First-principles data

1. RuPdAl2 (P4/mmm): r2SCAN transverse speed of sound in a polycrystal 3.754 km/s, elastic Debye temperature 521.5 K
2. BaSiTe3 (P-1): PBEsol lowest optical phonon at the zone centre (negative if imaginary) 29.58 cm⁻¹
3. L12 MnNi3 (Pm-3m), +1% uniaxial strain along [001]: HISS (remark: doubtful: the run may have ended in a false, metastable or unconverged electronic or spin state; without LO-TO splitting) highest zone-center phonon frequency 303 cm⁻¹
4. Hf3PtZn2 (P-3m1): r2SCAN density of states within about 0.2 eV of the Fermi level 0.827 states/eV per atom, Drude plasma energy (mean over directions) 3.495 eV, Drude plasma energy (in the basal plane) 3.478 eV, Drude plasma energy (along c) 3.529 eV, resistivity times mean free path, ρλ (mean over directions) 12.84 10⁻¹⁶ Ω m², resistivity times mean free path, ρλ (in the basal plane) 12.61 10⁻¹⁶ Ω m²
5. C15 TiCo2 (Fd-3m): r2SCAN+rVV10 density of states within about 0.2 eV of the Fermi level 1.339 states/eV per atom
6. Nb2RuMo2 (I4/mmm): HSE03 density of states within about 0.2 eV of the Fermi level 0.560 states/eV per atom
7. InGa3PSb3 (P3m1), +1% uniaxial strain along [0001]: PBEsol volume 28.0 Å³ per atom
8. Al4PAs2Sb (R3m), uniaxial [0001] strain of +2%: SOGGA calculated smallest direct gap 0.518 eV
9. ZrV2N (P4/nmm): PBEsol resistivity at 300 K 48.8 μΩ cm
10. Cs2K2BeSb2 (R-3m), on the lattice of Cs2K2BeAs2: RS-DDH calculated band gap 2.17 eV
11. Al4Se3S3 (Cm): TASK (remark: doubtful) hole mass (harmonic mean over directions) 0.749 m_e
12. BaCa2PAs (P4mm): r2SCAN (remark: doubtful) hole mass (harmonic mean over directions) 1.624 m_e
13. Sn6SeTe5 (C2/m): PET-OMAD-S (machine-learned potential) bulk modulus 47 GPa
14. Hf3Nb3Au2 (R32): PBEsol volume 18.4 Å³ per atom
15. Zn3SeTe2 (Pmm2): PET-MAD-S 1.6 (machine-learned potential) formation energy -0.67 eV per atom
16. HfZrTi2Nb2N6 (Amm2): SevenNet-l3i5 (machine-learned potential) formation energy -1.47 eV per atom
17. CuAg3Si2Se6 (P1), at 1 GPa: r2SCAN (remark: without LO-TO splitting) highest zone-center phonon frequency 460 cm⁻¹
18. CrFeCoSn (F-43m): MS2 (remark: doubtful: the cells may be in different spin or electronic states, so their differences needn't come from the stated change) density of states within about 0.2 eV of the Fermi level 1.099 states/eV per atom, mean Fermi velocity 2.642 10⁵ m/s, spin polarisation near the Fermi level -36.09 %, largest spin moment on one atom 3.060 μB
19. RbKSb2S4 (C2), -0.8% biaxial strain parallel to (001): r2SCAN+SOC volume 31.2 Å³ per atom
20. LaS2 (C2/m): r2SCAN volume 26.1 Å³ per atom [expt.: LaS2 (Pnma): volume 22.93 Å³/atom (diffraction)]
21. rhombohedral perovskite LaGaO3: MS0 volume 11.9 Å³ per atom [expt.: volume 11.91 Å³/atom (diffraction)]
22. Ge3C (P-3m1): HSE12s (remark: without LO-TO splitting) highest zone-center phonon frequency 675 cm⁻¹
23. CuCNS (P6_3mc): HSE06 (remark: doubtful: it includes the strain energy of another functional's geometry) formation energy 0.10 eV per atom
24. Zr5SiN8 (R-3m): PBE0 calculated band gap 2.48 eV
25. TaNb2Al (P4/mmm): PBEsol bulk modulus 175 GPa
26. Sr3Sc2O6 (I4/mmm): PET-MAD-S 1.6+D3(BJ) (machine-learned potential) volume 14.9 Å³ per atom
27. Y2Ni2Sn (Immm): PBEsol lowest optical phonon at the zone centre (negative if imaginary) 105.2 cm⁻¹
28. RhCu2Ga (P4/mmm), +2% uniaxial strain along [110]: OFR2 density of states within about 0.2 eV of the Fermi level 0.239 states/eV per atom, mean Fermi velocity 6.412 10⁵ m/s, energy relative to the unstrained cell 3.913 meV/atom, uniaxial stress, positive in tension 4.512 GPa
29. Ga4NAs2P (P3m1): r2SCAN volume 19.2 Å³ per atom
30. Al3Zr (P4/mmm): LDA density of states within about 0.2 eV of the Fermi level 0.671 states/eV per atom, mean Fermi velocity 4.560 10⁵ m/s
31. Mg2CdZnO4 (R3m), +3% uniaxial strain along [0001], other dimensions held: PBEsol calculated band gap 1.25 eV
32. Pb4CGe3 (P-4m2), +3% biaxial strain parallel to (001): MACE-MPA-0 (machine-learned potential) lowest optical phonon at the zone centre (negative if imaginary) 30.91 cm⁻¹